AlBN2 (space group R3m, #160), +1% strain applied along the [0001] axis; PBEsol+D3(BJ); calculated band gap: 2.9 eV
A15 GaV3 (space group Pm-3n, #223), ferromagnetic (111) planes stacked antiferromagnetically; DFT (PBEsol); calculated band gap: 0.0 eV [lab value: GaV3 (β, Cr3Si type, Pm-3n): band gap 0 eV (a metal, no gap)]
SnHf5N6 (space group C2/m, #12); SCAN; calculated band gap: 0.0 eV
GeZrO4 (space group R-3m, #166); r2SCAN meta-GGA; calculated band gap: 2.1 eV
cubic SnSrO3, with the lattice vectors of BaSnO3; PBE0@PBE; calculated band gap: 3.3 eV [lab value: SnSrO3 (Pnma): optical gap 3.88 eV (298 K, direct allowed, undoped sample, UV-visible absorption)]
ordered Zr0.5Hf0.5Si (space group Pmmn, #59); rSCAN; calculated band gap: 0.0 eV
CrAgS2 (space group R3m, #160), (0001) biaxial strain, ε = +1%; HSEsol; calculated band gap: 1.8 eV
MnLi4F7 (space group F-43m, #216); r2SCAN meta-GGA; calculated band gap: 0.0 eV
NbTaNa2O6 (space group R3, #146), +1% [0001] uniaxial strain, lateral dimensions fixed; HSE06@PBE; calculated band gap: 4.6 eV
ZnCdMg2O4 (space group P4mm, #99), P4mm atomic arrangement with 29% mixed pairs; PBE0@PBE; calculated band gap: 2.5 eV
3R delafossite CuYO2; HSE06 hybrid DFT; calculated band gap: 4.0 eV [lab value: CuYO2 (phase not stated): optical gap 3.5 eV]
AlY2ScN4 (space group P-42m, #111); DFT-LDA; calculated band gap: 0.9 eV
ordered Mg0.5Zn0.5O (space group P3m1, #156), (0001) biaxial strain, ε = +2%; DFT-LDA; calculated band gap: 1.5 eV [lab value: Mg0.5Zn0.5O (alloy): band gap 4.5 eV (film)]
CuBe4P3 (space group P-6m2), at 1 GPa; LAK; calculated band gap: 0.0 eV
D019 Co3Mo; AM05; calculated band gap: 0.0 eV
InGa2BN4 (space group P-6m2, #187); rev-vdW-DF2; calculated band gap: 0.0 eV
Sn2AuPd (space group P-3m1, #164), +1.5% [0001] uniaxial strain, lateral dimensions fixed; rSCAN; calculated band gap: 0.0 eV
Pt3ZrSi4 (space group Pm, #6), (001) biaxial strain, ε = -1.5%; DFT (PBEsol); calculated band gap: 0.0 eV
SnNb3Se2S6, nanosheet; DFT (PBE); calculated band gap: 0.0 eV
CaMn4O8 (space group R-3m), +1% biaxial strain in the (0001) plane; DFT (PBEsol); calculated band gap: 0.0 eV
ordered Ge0.5Si0.5O2 (space group F-43m, #216); MS2; calculated band gap: 4.5 eV
Pb2Ti2Ca (space group P4/nmm, #129); LAK; calculated band gap: 0.0 eV
GeSSe, nanosheet; PW91 (remark: doubtful: the gap is so narrow that the bands may be crossed or inverted); calculated band gap: 0.1 eV
Zr2TiHfO8 (space group I-42m, #121), +2.25% biaxial strain in (001), no Poisson relaxation; revTPSS; calculated band gap: 3.5 eV
cubic CaTiO3 (space group Pm-3m); GW (G0W0 from PBE); calculated band gap: 3.4 eV [lab value: CaTiO3 (Pnma): band gap 3.4 eV (single crystal)]
Al2NiTa (space group I-4m2, #119), -3% strain applied along the [001] axis; optB86b-vdW; calculated band gap: 0.0 eV
Mo2N (space group I41/amd), -1% uniaxial strain along [001]; DFT-LDA; calculated band gap: 0.0 eV [lab value: unstrained Mo2N (phase not stated): band gap 0 eV (a metal, no gap)]
Ga2NP (space group Cm, #8), +1% strain applied along the [001] axis; PBE0; calculated band gap: 1.2 eV
Pb2BiTaS6 (space group C2/m); RPBE; calculated band gap: 0.5 eV
PbAsSe, nanosheet; HSE06@PBE; calculated band gap: 1.3 eV
AlGaInN3 (space group Cm, #8), Cm atomic arrangement with 71% mixed pairs; HSE06@PBE; calculated band gap: 2.4 eV
beta-BiAgSe2, -1.5% strain applied along the [0001] axis; DFT-LDA; calculated band gap: 0.0 eV [lab value: unstrained BiAgSe2 (P-3m1): band gap 0.6 eV (at an unstated temperature)]